{"compound": "Cr2O5", "space_group": "C2/m", "method": "r²SCAN+U", "theoretical band gap [eV]": 1.65}
{"compound": "Cs5(N3)Se2", "space_group": "No. 140", "method": "DD-RSH-CAM with spin-orbit coupling", "theoretical band gap [eV]": 3.11}
{"compound": "2H-AuAlO2", "method": "r²SCANh", "theoretical band gap [eV]": 1.72}
{"compound": "Cu2MgZrO4", "space_group": "No. 119", "method": "r²SCANh", "theoretical band gap [eV]": 1.03}
{"compound": "YCuW2O8", "space_group": "No. 2", "method": "HSE", "theoretical band gap [eV]": 2.38}
{"compound": "Nb3AlC2", "space_group": "P63/mmc", "method": "r²SCAN", "theoretical band gap [eV]": 0.00}
{"compound": "Cr2F5", "space_group": "No. 12", "method": "GGA-PBE", "theoretical band gap [eV]": 1.21}
{"compound": "Tl2MgSc4S8", "space_group": "No. 10", "method": "HSE06 with spin-orbit coupling", "theoretical band gap [eV]": 1.51}
{"compound": "Sn3Ge2As2Te5", "space_group": "Cm", "method": "rev-vdW-DF2", "theoretical band gap [eV]": 0.15}
{"compound": "TlTaS3", "space_group": "No. 33", "method": "HSE", "theoretical band gap [eV]": 1.86, "lab value": "TlTaS3 (Pnma): optical gap = 0.78 eV (at an unstated temperature)"}
{"compound": "RbTlS2", "space_group": "I-4m2", "method": "HSE", "theoretical band gap [eV]": 1.77}
{"compound": "Rb2HgSnTe4", "space_group": "No. 121", "method": "HSEsol", "theoretical band gap [eV]": 1.26}
{"compound": "AgTaS3", "space_group": "No. 63", "method": "r²SCANh", "theoretical band gap [eV]": 0.45}
{"compound": "K2Ge4Se4S5", "space_group": "P1", "method": "HSE", "theoretical band gap [eV]": 2.49}
{"compound": "C2H2NI", "space_group": "No. 12", "method": "r²SCAN+D4", "theoretical band gap [eV]": 2.57}
{"compound": "TlAgCu2S2", "space_group": "C2/m", "method": "HSE", "theoretical band gap [eV]": 0.91}
{"compound": "Mg2ScRuO6", "space_group": "No. 2", "method": "r²SCAN", "theoretical band gap [eV]": 1.15}
{"compound": "K2Mn3V2O8(OH)2", "space_group": "C2/m", "method": "r²SCAN+U", "theoretical band gap [eV]": 2.27}
{"compound": "C15 SrRh2", "method": "GGA-PBEsol", "theoretical band gap [eV]": 0.00, "lab value": "band gap = 0 eV (C15, a metal, no gap)"}
{"compound": "Rb2NaTlCl6", "space_group": "No. 225", "method": "G0W0 with spin-orbit coupling", "theoretical band gap [eV]": 4.59}
{"compound": "HgPt3O6", "space_group": "No. 65", "method": "HSE", "theoretical band gap [eV]": 1.13}
{"compound": "LiSrBe3F9", "space_group": "No. 146", "method": "HSE", "theoretical band gap [eV]": 9.53}
{"compound": "PbHfO3", "space_group": "R3m", "method": "r²SCAN+rVV10", "theoretical band gap [eV]": 3.46, "lab value": "PbHfO3 (perovskite, Pbam): band gap = 3.4 eV (optical measurement)"}
{"compound": "LiCrHfO4", "space_group": "No. 74", "method": "r²SCAN", "theoretical band gap [eV]": 2.89}
{"compound": "HgO", "space_group": "No. 221", "method": "HSE", "theoretical band gap [eV]": 0.00, "lab value": "HgO (Pnma): band gap = 2.15 eV (300 K)"}
{"compound": "TlLaSe2", "space_group": "No. 38", "method": "HSEsol", "theoretical band gap [eV]": 0.34}
{"compound": "BiCdO2Br", "space_group": "No. 11", "method": "r²SCAN", "theoretical band gap [eV]": 2.98, "lab value": "BiCdO2Br (alloy, I4/mmm): band gap = 2.76 eV (nanostructure, diffuse reflectance)"}
{"compound": "RbTaN2", "space_group": "No. 122", "method": "GGA-PBE", "theoretical band gap [eV]": 2.40, "lab value": "RbTaN2 (Pbca): band gap = 2.5 eV (powder, diffuse reflectance)"}
{"compound": "Co2S3", "space_group": "No. 167", "method": "HSE", "theoretical band gap [eV]": 0.77}
{"compound": "Mg2ZrBr6", "space_group": "P3m1", "method": "HSE", "theoretical band gap [eV]": 1.59}
{"compound": "NaCaYF6", "space_group": "No. 44", "method": "HSE", "theoretical band gap [eV]": 9.24}
{"compound": "BaPb2F6", "space_group": "Immm", "method": "DD-r²SCANH with spin-orbit coupling", "theoretical band gap [eV]": 7.28}